We ran PBEsol on trigonal HgMgO2 (P3m1, trigonal) and found that its ΔH_f is -1.4 eV per atom.
When a sheet of GaSe (two layers, parallel, Se over Ga) is calculated with r2SCAN+D3(BJ), the unit-cell edge length a is 3.753 angstrom, the nearest-neighbor distance averaged over all atoms is 2.446 angstrom, the vertical distance between the top and bottom atoms is 12.88 angstrom and the center-to-center interlayer distance is 8.129 angstrom.
We ran r2SCAN on trigonal Ta2WNbS3Te3Se2 (P3m1, trigonal) (superlattice, 2/2 stacking) (remark: doubtful: it includes the strain energy of another functional's geometry) and found that its ΔH_f is -0.7 eV per atom.
We ran PBEsol on La2MnCoSiGe (Pmm2) (1 + 1 superlattice) and found that its net spin moment is 0.1 Bohr magnetons per atom.
When Ge4S2TeSe (Pm) (3 + 3 superlattice) is calculated with PBEsol, the theoretical density is 5.392 g/cm3, the nearest-neighbor distance averaged over all atoms is 2.587 angstrom, the unit-cell edge length a is 6.709 angstrom, the lattice parameter b is 3.907 angstrom, the cell length c is 19.79 angstrom and the lattice parameter β (conventional cell) is 90.52 degrees.
When trigonal HgCdS2 (P3m1, trigonal) (superlattice, 1/1 stacking) is calculated with PBE, the atomic volume is 26 Å3/atom.
We ran GLLB-SC on triclinic ZrHfCl8 (P-1, triclinic) (superlattice, 2/2 stacking) (remark: doubtful) and found that its electron effective mass is 3.91 m₀.
We ran PBE on tetragonal WSi2 and found that its elastic stiffness c33 is 530.3 GPa, its elastic stiffness c44 is 199.6 GPa, its Poisson's ratio (Hill) is 0.163, its polycrystalline P-wave velocity is 6.969 km s⁻¹, its transverse elastic wave velocity in the polycrystal is 4.424 km s⁻¹ and its Debye temperature derived from elastic moduli is 605.8 K. When it is measured, the C33 is 552.3 GPa, the C44 is 211.6 GPa, the Poisson's ratio is 0.14 and the Debye temperature is 625 K (single crystal, from elastic constants, from pulse-echo elastic constants at room temperature).
We ran rigid-ion Morse (force field) on tetragonal Co2CaSrO4 (P4/mmm, tetragonal) (superlattice, 1/1 stacking) (remark: doubtful: it relaxed to a cell whose proportions differ from the given one's by over 8%) and found that its shear modulus (VRH average) is 45.36 GPa, its Young's modulus (Voigt–Reuss–Hill average) is 118.3 GPa, its elastic stiffness c11 is 229.9 GPa, its elastic stiffness c12 is 131.4 GPa, its elastic stiffness c13 is 21.72 GPa and its elastic stiffness c33 is 154.1 GPa.
When trigonal H2Cd2O2BrCl (P3m1, trigonal) (superlattice, 3/3 stacking) is calculated with SevenNet-l3i5 (machine-learned potential), the atomic volume is 17 Å3/atom.
We ran PBEsol on RhNiCu (Imm2) and found that its atomic volume is 12 Å3/atom.
When AlGaCO (R3m) (1 + 1 superlattice) is calculated with optB88-vdW (remark: doubtful: it includes the strain energy of another functional's geometry), the ΔH_f is -1.0 eV per atom.
When monoclinic Sn2S3Te (C2, monoclinic) is calculated with GLLB-SC, the electron effective mass is 0.39 m₀.
We ran PBE on MgFeS2O8 (Amm2) (2 + 2 superlattice) and found that its ΔH_f is -1.6 eV per atom.
When Hf2GeSiO8 (I-4) is calculated with rSCAN, the electron effective mass is 1.42 m₀.
We ran r2SCAN on Sr2TaSnO6 (P4/mmm) and found that its atomic volume is 14 Å3/atom.
When triclinic Cu3NiIr2Co2 (P1, triclinic) (superlattice, 2/2 stacking) is calculated with MACE-MPA-0 (machine-learned potential), the ΔH_f is 0.1 eV per atom.
We ran PET-OMat-S (machine-learned potential) on triclinic Al2Ga2Se3S3 (P1, triclinic) (superlattice, 1/1 stacking) and found that its shear modulus (VRH average) is 21.45 GPa, its Young's modulus (Voigt–Reuss–Hill average) is 51.53 GPa, its highest zone-center phonon frequency of the computed cell is 464.0 cm-1, its Poisson's ratio (Hill) is 0.202, its polycrystalline P-wave velocity is 4.008 km s⁻¹ and its transverse elastic wave velocity in the polycrystal is 2.450 km s⁻¹.
When Ga2AlAs3 (P3m1) is calculated with PBEsol, the atomic volume is 23 Å3/atom.
When a nanosheet of HfSTe (bilayer, one layer rotated by 180°, Te directly above Te) is calculated with LDA, the D(E) averaged from about 0.2 eV below to about 0.2 eV above E_F is 0.247 states/eV per atom.
When a sheet of CoTe2 is calculated with PW91, the vacuum work function is 4.9 eV.
When Ga4PAsBi2 (Cm) is calculated with r2SCAN, the atomic volume is 27 Å3/atom.
When CoRh (P4/mmm) (3 + 3 superlattice) is calculated with PBE, the theoretical density is 10.69 g/cm3, the nearest-neighbor distance averaged over all atoms is 2.543 angstrom, the unit-cell edge length a is 2.658 angstrom, the cell length c is 10.68 angstrom, the average distance from Co to its 12 nearest neighbors is 2.560 angstrom and the average distance from Rh to its 12 nearest neighbors is 2.667 angstrom.
When Mn3Fe3SnGe (P-6m2) (1 + 1 superlattice) is calculated with MACE-MPA-0 (machine-learned potential), the atomic volume is 13 Å3/atom.